Q: What does r2SCAN give for Sr2HfPbO6 [Fm-3m] (at 3 GPa) (remark: doubtful)?
A: The hole eff. mass (directional harmonic avg.) is 1.241 mₑ.

Task: estimate the PBE result for AgNb [Pm-3m, #221].
Answer: electronic density of states near the Fermi level (within about 0.2 eV) 0.854 states/eV per atom, average electron speed at the Fermi level 3.527 10⁵ m/s and total-energy difference E − E_Cmmm 280.6 meV per atom

Task: estimate the r2SCAN result for Ru2GeSi [P21/m] (remark: doubtful: it includes the strain energy of another functional's geometry).
Answer: ΔEf -0.39 eV per atom

Task: estimate the PET-MAD-S 1.6 (machine-learned potential) result for Sn3KP3 [Pnma, #62].
Answer: cell volume per atom 29.3 Å³/atom

Q: What does PET-OMAD-S+D3(BJ) (machine-learned potential) give for LiSbO2 [Pmma] (+2% biaxial strain in the (001) plane) (remark: doubtful: it relaxed to a cell whose proportions differ from the given one's by over 8%)?
A: The E(ε) − E(0) is 3.248 meV per atom and the average in-plane stress (tensile positive) is 2.890 GPa.

Q: What does PBEsol give for MoW3Se8 [P-6m2, #187] (-0.5% (0001) biaxial strain)?
A: The hole eff. mass (directional harmonic avg.) is 0.896 mₑ.

Task: estimate the rev-vdW-DF2 result for rock salt indium nitride.
Answer: cell volume per atom 13.1 Å³/atom
As measured, InN (P63mc) has a volume of 15.39 Å³/atom (diffraction).

Q: What does vdW-DF-cx give for VZrSi2 [Immm, #71]?
A: The electronic density of states near the Fermi level (within about 0.2 eV) is 0.557 states/eV per atom and the average electron speed at the Fermi level is 4.703 10⁵ m/s.

Task: estimate the PBEsol result for SnMgSSe [R3m, #160].
Answer: ΔEf -0.85 eV per atom

Task: estimate the Stillinger-Weber (force field) result for Zn2STe [P3m1].
Answer: incompressibility 98 GPa

Q: What does PBEsol give for Sr2RuTaO6 [P4/mmm] (+2.25% uniaxial strain along [110], other dimensions held)?
A: The electronic density of states near the Fermi level (within about 0.2 eV) is 0.272 states/eV per atom, the spin polarization around the Fermi energy is -37.78 %, the largest local magnetic moment (spin contribution) is 0.615 μB, the E(ε) − E(0) is 5.733 meV per atom and the uniaxial stress (+ tensile, − compressive) is 6.681 GPa.

Q: What does r2SCAN give for Fe2Ba3O5 [Immm, #71]?
A: The largest local magnetic moment (spin contribution) is 3.550 μB.